Calculated properties

When RuCePO (P4/nmm) is measured, the net moment is 0.107 μB/atom (the saturation moment along c, smaller than in the basal plane, at 2 K, by magnetisation measurements, on a single crystal). When tetragonal RuCePO (#129) (under 15 GPa pressure) is calculated with DFT (PBEsol) (remark: doubtful), the net magnetization is 0.0 Bohr magnetons per atom.